Simulation summary

Calculations on monoclinic S3SeSnTi (No. 6) with HSE06+D3 yield a lattice constant a of 6.078 Å, a unit-cell edge length b of 3.562 Å, a c of 12.43 Å, a density of 4.216 g/cm³, a mean nearest-neighbour distance of 2.465 Å and a β (conventional cell) of 90.14 deg.

Calculations on manganese replacing iridium (MnIr) (site 1 of 3) in orthorhombic Ge3Ir4La2Ti (No. 21) (1 out of 12) with r²SCAN yield a lattice constant a of 5.905 Å, a unit-cell edge length b of 5.906 Å, a c of 10.81 Å, an average distance from the dopant site to its 4 nearest neighbors of 2.536 Å and a per-atom volume change ΔV/V0 of 0.265 %.

With r²SCAN, we obtain for silicon replacing aluminum (SiAl) (site 2 of 3) in monoclinic Al3Ga3In2P8 (No. 6) (1 out of 6) a lattice constant a of 6.862 Å, a unit-cell edge length b of 3.924 Å, a c of 12.98 Å, an average distance from the dopant site to its 4 nearest neighbors of 2.327 Å and a per-atom volume change ΔV/V0 of -0.647 %.

With r²SCAN, we obtain for palladium replacing germanium (PdGe) in rutile germanium(IV) oxide (No. 136) (1 out of 16) a lattice constant a of 4.418 Å, a c of 2.886 Å, an average distance from the dopant site to its 6 nearest neighbors of 1.963 Å and a per-atom volume change ΔV/V0 of 0.896 %.

Calculations on trigonal Al2FeLa3O9 (No. 164) with PBEsol yield a lattice constant a of 5.390 Å and a c of 6.609 Å.

Calculations on Ti2Cr2AlC3 (P63/mmc) with r²SCAN yield a lattice constant a of 3.003 Å and a c of 22.72 Å.

Calculations on ThPtIn (P-62m) with r²SCAN yield a lattice constant a of 7.594 Å, a c of 4.196 Å, a density of 12.88 g/cm³, a mean nearest-neighbour distance of 2.934 Å and a shortest nearest-neighbor distance of 2.815 Å. Measurements on it find a = 7.535 Å (Fe2P type, along a).

With r²SCAN, we obtain for hexagonal Pd2SnY (No. 194) a lattice constant a of 4.559 Å and a c of 8.950 Å.

With r2SCAN+D3(BJ), we obtain for phosphorus replacing selenium (PSe) (site 2 of 5) in monoclinic Hf4S3Se5 (No. 6) (1 out of 10) a lattice constant a of 6.392 Å, a unit-cell edge length b of 3.691 Å, a c of 11.99 Å, an average distance from the dopant site to its 3 nearest neighbors of 2.536 Å and a per-atom volume change ΔV/V0 of -2.024 %.

With PBEsol, we obtain for orthorhombic Co2CuPt2 (No. 44) a lattice constant a of 2.651 Å, a unit-cell edge length b of 3.586 Å, a c of 13.34 Å, a density of 14.97 g/cm³, a mean nearest-neighbour distance of 2.481 Å and a shortest nearest-neighbor distance of 2.420 Å.

Calculations on tetragonal HgPd5Se (No. 123) with r²SCAN yield a lattice constant a of 4.037 Å and a c of 7.120 Å. Experiment gives it a = 4.013, c = 7.039 Å (powder XRD).

Calculations on I substituting for Se (site 2 of 3) in ZnIn2SSe3 (P1) (1 in 15) with r²SCAN yield a lattice constant a of 5.748 Å, a unit-cell edge length b of 5.739 Å, a c of 7.065 Å, an average distance from the dopant site to its 3 nearest neighbors of 2.922 Å and a per-atom volume change ΔV/V0 of 3.032 %.

Calculations on 1T-hafnium(IV) telluride with r2SCAN+D3(BJ) yield a lattice constant a of 3.971 Å, a c of 6.769 Å, a density of 7.792 g/cm³, a mean nearest-neighbour distance of 2.881 Å and an average nearest-neighbor distance around Te (CN = 3) of 2.881 Å. Experiment gives HfTe2 (P-3m1) a = 3.95, c = 6.66 Å (hexagonal).

Calculations on trigonal Al4AsSb3 (No. 156) with HSE06 yield a lattice constant a of 4.266 Å, a c of 14.05 Å, a density of 4.109 g/cm³, a mean nearest-neighbour distance of 2.589 Å and a shortest nearest-neighbor distance of 2.480 Å.

Calculations on arsenic replacing niobium (AsNb) in ferroelectric lithium metaniobate (No. 161) (1 out of 8) with HSE06 yield a lattice constant a of 5.096 Å, a c of 13.68 Å, an average distance from the dopant site to its 6 nearest neighbors of 1.869 Å and a per-atom volume change ΔV/V0 of -2.611 %.

With r²SCAN, we obtain for hexagonal PtSbSr (No. 187) a lattice constant a of 4.532 Å, a c of 4.540 Å, a density of 8.319 g/cm³, a mean nearest-neighbour distance of 2.899 Å and a shortest nearest-neighbor distance of 2.616 Å. When it is measured, a = 4.504, c = 4.507 Å (ordered AlB2 type).

Calculations on SiO2 (R-3) with HSE06 yield a lattice constant a of 12.59 Å and a c of 7.376 Å.

With r²SCAN, we obtain for orthorhombic Co5Fe2Ge (No. 55) a lattice constant a of 4.869 Å, a unit-cell edge length b of 9.568 Å and a c of 3.909 Å.

With r²SCAN, we obtain for Sn3Si8C3 (Cm) a lattice constant a of 6.008 Å, a unit-cell edge length b of 3.469 Å and a c of 25.16 Å.

Calculations on phosphorus replacing selenium (PSe) in trigonal cobalt monoselenide (No. 164) (1 out of 18) with r2SCAN+rVV10 yield a lattice constant a of 3.672 Å, a c of 6.138 Å, an average distance from the dopant site to its 4 nearest neighbors of 2.131 Å and a per-atom volume change ΔV/V0 of -0.606 %.

With r²SCAN, we obtain for cadmium replacing copper (CdCu) in infinite-layer CaCuO2 (12.5% Cd substitution) a lattice constant a of 3.888 Å, a c of 3.157 Å, an average distance from the dopant site to its 4 nearest neighbors of 2.096 Å and a per-atom volume change ΔV/V0 of 2.629 %.

With r²SCAN, we obtain for fcc iridium (No. 225) a lattice constant a of 3.853 Å. In experiments on Ir (Fm-3m), a = 3.83 Å.

With HSE06, we obtain for wurtzite beryllium monoxide (No. 186) a lattice constant a of 2.686 Å and a c of 4.359 Å. As measured, it has a = 2.7, c = 4.384 Å (hexagonal).

Calculations on indium replacing gallium (InGa) (site 1 of 4) in monoclinic Ga6P5Sb (No. 8) (1 out of 18) with r²SCAN yield a lattice constant a of 6.826 Å, a unit-cell edge length b of 11.84 Å, a c of 6.893 Å, an average distance from the dopant site to its 4 nearest neighbors of 2.568 Å and a per-atom volume change ΔV/V0 of 1.323 %.